DFT results

compound; symmetry; case; theory; volume [Å³/atom]; measured
Ni3CoSi8; P4/mmm; -; MACE-MPA-0 (machine-learned potential); 13.3; -
Ga4InP2Sb3; R3m; biaxially strained by -0.75% in the (0001) plane; PBEsol; 25.9; -
NiAs-type CrSb; -; at 15 GPa; LDA; 16.6; CrSb (P63/mmc) at ambient pressure: volume 19.88 Å³/atom (diffraction)
Pd2Si; I4/mmm; -; r2SCAN; 15.3; Pd2Si (P-62m): volume 13.94 Å³/atom (diffraction)
Cd4Te3Se; P-43m; biaxially strained by +3% in the (111) plane; PBE+D3(BJ); 34.6; -
B3 AlSb; -; -; r2SCAN+D3(BJ); 29.0; volume 28.86 Å³/atom (diffraction)
Ga4PN3; P-43m; -; PBE; 13.8; -
SnZn2Se2Te; P3m1; -; rev-vdW-DF2; 26.9; -
MgHgI4; P-4m2; -; PBE+D3; 41.5; -
RuCu3; P4/mmm; -; PET-OMAD-S (machine-learned potential); 12.0; -
TlMn3Te3; P63/m; -; SevenNet-l3i5 (machine-learned potential); 23.8; -
Ga5P4Sb; I-4m2; -; PBEsol; 21.6; -